Simulation summary

ilmenite NaBiO3 in R-3 / HSE06 / calculated least direct gap 2.87 eV / density 6.47 g/cm³ [experiment: density 6.5 g/cm³ (given as relative density)]
BaAgP in P4/nmm / HSE06 / calculated least direct gap 0.14 eV
monoclinic ScOF in P21/c / HSE06 / calculated least direct gap 6.53 eV
Mg10Os4SiH24 in I4/m / HSE06 / calculated least direct gap 3.25 eV
YScS3 in Pnma / HSE06 / calculated least direct gap 2.95 eV
ZnBe2O3 in Cc / HSE06 / calculated least direct gap 5.52 eV
zinc-blende AlP in F-43m / HSE06 / calculated least direct gap 4.20 eV [experiment: smallest direct gap 3.62 eV (experimental value from Madelung's handbook)]
2H-AgGaO2 in P63/mmc / HSE06 / calculated least direct gap 3.47 eV [experiment: AgGaO2 (β, cristobalite structure, Pna21): band gap 2.18 eV]
PoOBr2 in P21/m / r2SCAN+rVV10 / calculated least direct gap 2.95 eV
NaSr8N4I5 in P-3m1 / r2SCAN+rVV10 / calculated least direct gap 2.23 eV
NaBaBi in P-62m / HSE06 / calculated least direct gap 0.90 eV
TlH4F5 in I41/a / HSE06 / calculated least direct gap 6.68 eV
lead chloroplatinate in R-3 / HSE06 / calculated least direct gap 2.82 eV
IrBO3 in R-3c / HSE06 / calculated least direct gap 3.56 eV
CePH in P63/mmc / HSE06 / calculated least direct gap 0.83 eV
Al2TeSe2 in Cc / HSE06+D3 / calculated least direct gap 1.80 eV / density 4.43 g/cm³ / energy above competing phases 37 meV/atom
β-GaS in P63/mmc / HSE06 / calculated least direct gap 2.61 eV [experiment: smallest direct gap 2.83 eV (single crystal, 298 K, E0 reflection peak at zone centre, possibly excitonic, same for both polarizations)]
copper(I) tetrathiophosphate in P63mc / HSE06 / calculated least direct gap 1.76 eV
barium metavanadate in P-31m / HSE06 / calculated least direct gap 3.14 eV
thallium(III) oxychloride in R-3m / HSE06 / calculated least direct gap 2.02 eV
CuAlSeS in Pmc21 / HSE06 / calculated least direct gap 2.67 eV
skippenite (Bi2TeSe2) / HSE06+D3 / calculated least direct gap 1.04 eV / density 8.08 g/cm³ / energy above competing phases 40 meV/atom [experiment: density 7.94 g/cm³ (skippenite, calculated from X-ray cell); Bi2TeSe2 (alloy, R-3m): band gap 0.25 eV (ARPES at 10-80 K)]
NaVN2 in P41212 / r²SCAN / calculated least direct gap 1.03 eV
plumbous oxide in P63mc / HSE06 / calculated least direct gap 2.31 eV [experiment: PbO (P4/nmm): smallest direct gap 2.84 eV (300 K, optical absorption)]
Na3Li(CO3)2 in C2/m / HSE06 / calculated least direct gap 6.36 eV
scheelite-type hafnium(IV) silicate / HSE06 / calculated least direct gap 6.90 eV
BaSbS3 in P21/c / r2SCAN+rVV10 / calculated least direct gap 1.66 eV
LiGaGeO4 in P4122 / HSE06 / calculated least direct gap 4.84 eV
thorium(IV) silicate in I41/amd / r²SCAN / calculated least direct gap 5.69 eV
NH4Ge3O4(BO4) in P-1 / HSE06 / calculated least direct gap 5.33 eV
TlSnBr3 in Cmcm / r2SCAN+rVV10 / calculated least direct gap 2.07 eV
Ca2ZnGe2OS6 in P-421m / r²SCAN / calculated least direct gap 3.08 eV